Computed values

At the HISS+SOC level, a PbTe₂(001) slab (Pnnm, no. 58) (11.8 Å thin film) shows a VBM depth below vacuum of 4.6 eV. According to MACE-MPA-0 (machine-learned potential), Cs₃TcO₄ (I-42m, no. 121) has an E_form of -1.6 eV atom⁻¹. At the DFT-LDA level, an ordered In₀.₈Ga₀.₂As(100) slab (I-4m2, no. 119) (6.4 Å thin film) shows an EA of 4.7 eV. According to r²SCAN+SOC, a Rh₃Pd(110) slab (P4/mmm, no. 123) (5.7 Å thin film) (remark: doubtful: it includes the strain energy of another functional's geometry) has a surface energy γ of 2.3 J m⁻². According to HSE, a Sb-on-Si substitution in MgLaRhSi₂ (I-4m2, no. 119) (site fraction 1/10) has a substitutional energy of -0.3 eV. At the GGA-PBEsol level, Ta2VFe3 (P63/mmc) shows a D(E) averaged from about 0.4 eV below to about 0.4 eV above E_F of 1.315 states/eV per atom, a spin polarisation near the Fermi level of -11.21 % and a maximum atom-resolved spin moment of 0.833 μB. At the PBEsol+DMFT level, the (110) surface of Pd5Cu4 (I4/mmm) (5.7 Å film) shows a maximum dynamically screened moment of a d shell in the paramagnetic state of 0.044 μB, a highest instantaneous on-site magnetic moment of the d electrons of 0.598 μB and a ratio of the quasiparticle effective mass to the band mass of 1.042. According to GGA-PBEsol, Zn₂SnGeW₂O₁₂ (P-3, no. 147) has a shear modulus (VRH average) of 89.91 GPa, a VRH Young's modulus of 234.6 GPa, an ω_max(Γ) of the simulation cell of 840.7 cm-1, an excess enthalpy over a mechanical mixture of P-31c ZnSnWO₆ and P-31c ZnGeWO₆ of -0.102 meV/atom, a Poisson's ratio from the Hill-averaged bulk and shear moduli of 0.305 and a v_L (polycrystal) of 6.478 km s⁻¹. According to r²SCAN+SOC, Nb₂W₅C₇ (P-6m2, no. 187) has an E_form of -0.2 eV atom⁻¹. According to HSE, Zn2Cd4S5Se (P1) has a computed band gap of 2.2 eV. At the BEEF-vdW level, a neutral Pd vacancy in Mn₂Pt₉Pd (P4/mmm, no. 123) (relative to the pure elements, supercell of 48 atoms) (remark: doubtful: it includes the strain energy of another functional's geometry) shows a formation energy E_f of 0.7 eV. According to BEEF-vdW, a (10-10) film of Sc3IrGa2Al3 (about 12 Å thick (on the ordered crystal's own axes)) has a vacuum work function of 3.8 eV. In the lab, AgAlTe2 (I-42d) shows a volume of 29.31 Å³/atom (diffraction). At the r²SCAN level, AgAlTe₂ (Pmn2₁, no. 31) shows a volume of 31 Å3/atom. According to HSE, Mn₂Co₄Ga₂C (I4/mmm, no. 139) has a total magnetic moment per atom of 1.1 Bohr magnetons per atom. According to GGA-PBEsol, the (010) surface of Mo2SiGe3 (Cm) (8.2 Å film) has a surface energy γ of 2.4 J m⁻². According to EAM (force field), Pt₂NiAg (P4/mmm, no. 123) has a lowest zone-center optical phonon frequency (negative if imaginary) of 67.88 cm-1. At the HSE level, Ti2IrGe2 (P4/mnc) (remark: doubtful: it includes the strain energy of another functional's geometry) shows an E_form of -0.7 eV atom⁻¹. At the GGA-PBEsol level, a Se-on-O substitution (site 1 of 4) in Ba₂Nb₅O₉ (P4/mmm, no. 123) (site fraction 1/18) shows a D(E) averaged from about 0.4 eV below to about 0.4 eV above E_F of 0.291 states/eV per atom. At the HSE level, HfZr₅GaSb₂ (Amm2, no. 38) shows a computed band gap of 0.0 eV. At the HSE level, the (010) surface of FrZnI3 (Cmc21) (22.1 Å film) shows a computed direct gap E_g,dir of 4.099 eV. At the r²SCAN level, Pb substituting for Al (next to 6 Al and 6 Nb) in Nb3Al5 (P4/mmm) (1 in 20) shows a substitutional energy of 2.2 eV. At the r²SCAN level, V₂CoNi₂Si₄ (I4mm, no. 107) shows a volume of 13 Å3/atom. According to r²SCAN, ScPt₄Al₃ (R-3m, no. 166) has an a of 4.279 angstrom, a cell length c of 23.68 angstrom, a density of 12.02 g/cm3, a mean distance to the closest neighbouring atom of 2.561 angstrom and a minimum interatomic distance of 2.453 angstrom. According to HSE, LaY₃Sb₃Bi (Immm, no. 71) (remark: doubtful: the average over energy may be far from the value at the Fermi level itself, and can even change the other way) has a D(E) averaged from about 0.4 eV below to about 0.4 eV above E_F of 0.093 states/eV per atom. At the r²SCAN+SOC level, a neutral Rh vacancy in Sr₂LaRh (Cm, no. 8) (relative to the pure elements, supercell of 36 atoms) (remark: doubtful: it includes the strain energy of another functional's geometry) shows a formation energy E_f of 1.0 eV. According to DFT-LDA, ScFe₆Ge₆ (P6/mmm, no. 191) (remark: not the ground state) has a total magnetic moment per atom of 0.9 Bohr magnetons per atom. At the HSE level, a slab cut parallel to the (010) plane of MnPdTe₄ (thickness ≈ 8 Å, indexed as {11-20} in the underlying hexagonal cell) shows a total magnetic moment per atom of 0.6 Bohr magnetons per atom. According to GGA-PBEsol, a LaNiCuGa(11-20) slab (R3m, no. 160) (6.3 Å thin film) has a D(E) averaged from about 0.2 eV below to about 0.2 eV above E_F of 0.835 states/eV per atom. At the HSE level, an Y₂ScN₃(11-20) slab (P-3m1, no. 164) (10.0 Å thin film) shows a computed band gap of 1.6 eV. At the HSE level, a SrO₂(110) slab (Immm, no. 71) (9.1 Å thin film) shows a surface energy γ of 0.4 J m⁻². According to rVV10, Ge₃S₂Se (P2₁/m, no. 11) has a K_0 of 31 GPa. At the r²SCAN+rVV10 level, a Hf₃PdNi₂Al₃(10-10) slab (P-62m, no. 189) (18.0 Å thin film) shows a computed band gap of 0.0 eV.